Simulation summary

According to r2SCAN+rVV10, LiTlZrF6 (space group P312) has a volume of 16.6 Å³/atom.
At the HISS level, GdVO4 (space group P4/nbm) (-3% uniaxial strain along [110]) shows a volume of 11.8 Å³/atom. As measured, unstrained GdVO4 (I41/amd) has a volume of 13.63 Å³/atom (diffraction).
According to PET-OMat-S (machine-learned potential), Mo2Ag2Cu (space group I4mm) (at p = 8 GPa) has a volume of 14.8 Å³/atom.
According to hybrid DFT (HSE06), TiGeTe (space group P4/nmm) has a volume of 19.0 Å³/atom.
According to rSCAN, PtTe2 (space group P-3m1) has a volume of 26.0 Å³/atom. Experimentally, it has a volume of 24.43 Å³/atom (diffraction).
At the hybrid DFT (HSE06) level, SrLaAg2Si2 (space group P-3m1) shows a volume of 24.5 Å³/atom.
According to PET-MAD-S 1.6 (machine-learned potential), BaMgBiF (space group P4/nmm) (-1% biaxial strain in the (001) plane) has a volume of 26.7 Å³/atom.
At the PET-OMAD-S+D3(BJ) (machine-learned potential) level, NiAs-type BaO (space group P63/mmc) ((10-10) plane strained biaxially by -1%) shows a volume of 19.3 Å³/atom.
At the hybrid DFT (HSE06) level, RuAl (space group P42/mmc) shows a volume of 13.9 Å³/atom. Experimentally, RuAl (Pm-3m) has a volume of 13.39 Å³/atom (diffraction).
According to vdW-DF3-opt1, GaVO4 (space group Cmcm) has a volume of 11.5 Å³/atom.
According to HISS, GeS2 (space group P3121) (-0.75% biaxial strain in the (0001) plane) has a volume of 22.6 Å³/atom. When unstrained GeS2 (I-42d) is measured, the volume is 22.88 Å³/atom (diffraction).
At the DFT (r2SCAN) level, ordered Sn0.25Si0.75 (space group Cmcm) ((001) plane strained biaxially by -1%) shows a volume of 23.1 Å³/atom.
At the PET-MAD-S 1.6 (machine-learned potential) level, kesterite CuAgZnSnS4 shows a volume of 21.4 Å³/atom.
According to r2SCANh, Rb2MgO2 (space group Ibam) has a volume of 18.8 Å³/atom.
According to TM, NiIn2 (space group I4/mcm) has a volume of 17.9 Å³/atom.
At the DFT (PBEsol) level, NaIn2SbTe2 (space group I-4m2) shows a volume of 37.0 Å³/atom.
According to DFT (r2SCAN), Mg2HgZn3Se6 (space group P3m1) has a volume of 25.0 Å³/atom.
At the PET-OMat-S (machine-learned potential) level, HfV2N (space group P4/nmm) shows a volume of 12.9 Å³/atom.
At the DFT (PBEsol) level, Heusler HfPd2Sn ((001) plane strained biaxially by -1.6%) shows a volume of 17.4 Å³/atom.
According to HSE06+D3(BJ), LiRhF4 (space group Cmmm) has a volume of 11.0 Å³/atom.
At the PBE0 level, Cu2CdSiSSe3 (space group Cm) ([100] axis strained uniaxially by -1.6%) shows a volume of 21.7 Å³/atom.
At the r2SCAN+D3(BJ) level, In4S4TeSe (space group Imm2) shows a volume of 30.7 Å³/atom.
According to DFT (PBEsol), Sn4Te3Se (space group C2) has a volume of 30.0 Å³/atom.
At the PET-OMat-S (machine-learned potential) level, LuMo5 (space group P4/mmm) shows a volume of 17.2 Å³/atom.